First-principles data

Q: What does DFT-PBEsol give for SnSi5 in P3m1?
A: The elastic modulus C$_{44}$ is 43.92 GPa.

Q: What does DFT (r2SCAN) give for In5N2P3 in Cm (-3% biaxial strain in the (11-20) plane)?
A: The largest P–ligand distance in the first coordination shell is 2.503 angstrom and the strain perpendicular to the (11$\bar{2}$0) plane is 2.624 %.

Q: What does DFT (r2SCAN) give for CdZnO$_{2}$ in Pmc2$_{1}$ (+2.25% biaxial (010) strain at constant perpendicular cell length)?
A: The computed lowest direct band-gap energy E$_{dir}$ is 0.428 eV.

Q: What does SevenNet-l3i5 (machine-learned potential) give for PbSrSb$_{4}$O$_{12}$ in P$\bar{3}$1m?
A: The elastic modulus C$_{44}$ is 34.71 GPa.

Task: estimate the DFT (LDA) result for W$_{3}$MoSe$_{8}$ in P$\bar{6}$m2.
Answer: hole effective mass m$_{h}$* harmonically averaged over directions 0.943 m₀

Q: What does PBE+D3(BJ) give for Ag$_{2}$ZnSiH$_{8}$ in P3m1?
A: The electronic density of states near the Fermi level (within about 0.4 eV) is 0.136 states/eV per atom.

Task: estimate the DFT-PBE result for Sr$_{2}$ZrTiO$_{6}$ in Pmm2.
Answer: atomic volume 14 A^3/atom

Q: What does r2SCAN+rVV10 give for BN in P63/mmc (+1% biaxial strain in the (0001) plane) (remark: without LO-TO splitting)?
A: The top zone-centre optical mode is 1320 1/cm.
When unstrained BN (hexagonal, P63/mmc) is measured, the highest zone-centre phonon is 1370 cm⁻¹ (Lorentz oscillator parameters from literature infrared data).

Q: What does DFT-PBEsol give for ZnTi in Pm$\bar{3}$m (fixed ZnLi cell)?
A: The bulk modulus is 170 GPa.

Q: What does DFT-PBE give for Na$_{3}$ScAs$_{2}$ in Cmmm (under 8 GPa)?
A: The electronic density of states near the Fermi level (within about 0.2 eV) is 0.336 states/eV per atom.

Q: What does PBE+D3(BJ) give for Zr$_{2}$TiMoSe$_{8}$ in P2/m (uniaxial [010] strain of -4.5%, laterally clamped)?
A: The total energy per atom referenced to zero strain is 17.39 meV per atom and the uniaxial stress (tension positive) is -5.980 GPa.

Q: What does DFT (LDA) give for CaMgAsCl in Pmm2?
A: The lowest Γ-point phonon frequency excluding acoustic modes (imaginary reported as negative) is 52.70 1/cm.

Q: What does DFT (r2SCAN) give for Fe3NiB4 in Imm2?
A: The net spin moment is 0.6 μB per atom.

Q: What does PW91 give for Ge$_{2}$SSe in P2$_{1}$/m ((001) in-plane biaxial strain of +2.4%)?
A: The effective mass of electrons is 0.28 m₀.

Q: What does rSCAN give for Nb in Im-3m?
A: The electronic density of states near the Fermi level (within about 0.2 eV) is 1.456 states/eV per atom and the ⟨v$_{F}$⟩ is 5.835 10⁵ m/s.

Task: estimate the DFT (LDA) result for TiSi$_{2}$O$_{6}$ in C222 (sheared by +4.5% between the [001] and [100] axes).
Answer: total energy per atom referenced to zero strain 0.062 meV per atom and shear stress τ 0.514 GPa

Q: What does DFT-PBE give for TbNi₄Si in Cmmm, no. 65 ((001) biaxial strain, ε = +1%)?
A: The lattice parameter a is 5.127 angstrom, the b lattice parameter is 8.257 angstrom, the c is 3.930 angstrom, the density is 8.420 g cm⁻³, the average nearest-neighbour interatomic distance is 2.459 angstrom and the smallest first-neighbour distance of silicon is 2.356 angstrom.
In experiments on TbNi4Si (Cmmm), a = 5.048, b = 8.205, c = 3.942 Å (1.5 K, neutron powder diffraction, on the paper's own axes).

Q: What does DFT-PBE give for cubic cesium lead trichloride in Pm$\bar{3}$m ((001) in-plane biaxial strain of -0.8%) (remark: without LO-TO splitting)?
A: The top zone-centre optical mode is 134 1/cm.

Q: What does PBE0@PBE give for HfZr$_{3}$O$_{8}$ in P$\bar{4}$m2 (sheared by +2.25% between the [001] and [110] axes)?
A: The computed band gap is 6.9 eV.

Task: estimate the DFT-PBE result for Ni$_{6}$GeSi in P4/mmm (uniaxially strained by +2% along [001]).
Answer: atomic volume 11 A^3/atom

Task: estimate the PBE+D3(BJ) result for Sb$_{2}$Te$_{3}$ (antimony tritelluride) in R$\bar{3}$m (under 1 GPa).
Answer: relative change in volume ΔV/V$_{0}$ -2.203 %

Task: estimate the DFT-PBE result for alumotantite (aluminium tantalate) ((100) in-plane biaxial strain of -2%).
Answer: atomic volume 10 A^3/atom
In the lab, unstrained AlTaO4 (Pbcn) shows a volume of 10.06 Å³/atom (diffraction).

Task: estimate the LAK result for InGaAlN$_{3}$ in P3m1.
Answer: computed lowest direct band-gap energy E$_{dir}$ 1.537 eV

Task: estimate the DFT-PBEsol result for pyrite-type ruthenium disulphide in Pa$\bar{3}$ (under 3 GPa) (remark: without LO-TO splitting).
Answer: top zone-centre optical mode 449 1/cm